Simulation summary

compound & symmetry & case & theory & result & measured \\
\hline
Rb3TiCl2F4 & P4/mmm & kelvin: 600 & PBEsol+DMFT on the frontier bands at 600 K, paramagnetic & paramagnetic gap from DMFT on the frontier bands 6.4 eV; long-lived local moment along one axis from paramagnetic DMFT on the frontier bands 1 μB; z component of the instantaneous local moment in frontier-band DMFT 1 μB & - \\
ZnV2O4 & Fd-3m & kelvin: 600 & PBEsol+DMFT on the frontier bands at 600 K, paramagnetic & paramagnetic gap from DMFT on the frontier bands 1.6 eV; long-lived local moment along one axis from paramagnetic DMFT on the frontier bands 2 μB; z component of the instantaneous local moment in frontier-band DMFT 1.99 μB & - \\
VSCl & P-3m1, trigonal & kelvin: 600 & PBEsol+DMFT on the frontier bands at 600 K, paramagnetic & paramagnetic gap from DMFT on the frontier bands 0.7 eV; long-lived local moment along one axis from paramagnetic DMFT on the frontier bands 2 μB; z component of the instantaneous local moment in frontier-band DMFT 1.99 μB & - \\
KTiF4 & P4/mmm & kelvin: 600 & PBEsol+DMFT on the frontier bands at 600 K, paramagnetic & paramagnetic gap from DMFT on the frontier bands 7.0 eV; long-lived local moment along one axis from paramagnetic DMFT on the frontier bands 1 μB; z component of the instantaneous local moment in frontier-band DMFT 1 μB & - \\
Cu2V2O7 & Fdd2 & bands: r2scan, kelvin: 600 & r2SCAN+DMFT on the frontier bands at 600 K, paramagnetic & paramagnetic gap from DMFT on the frontier bands 1.9 eV; long-lived local moment along one axis from paramagnetic DMFT on the frontier bands 1 μB & Cu2V2O7 (Fdd2): band gap = 2.13 eV (powder, diffuse reflectance) \\
Li6Cu2ZnO6 & C2/m, monoclinic & kelvin: 600 & PBEsol+DMFT on the frontier bands at 600 K, paramagnetic & paramagnetic gap from DMFT on the frontier bands 4.0 eV; long-lived local moment along one axis from paramagnetic DMFT on the frontier bands 1 μB; z component of the instantaneous local moment in frontier-band DMFT 1 μB & - \\
Ca4MnO5 & C2/m, monoclinic & kelvin: 600 & PBEsol+DMFT on the frontier bands at 600 K, paramagnetic & paramagnetic gap from DMFT on the frontier bands 4.2 eV; long-lived local moment along one axis from paramagnetic DMFT on the frontier bands 5 μB; z component of the instantaneous local moment in frontier-band DMFT 5 μB & - \\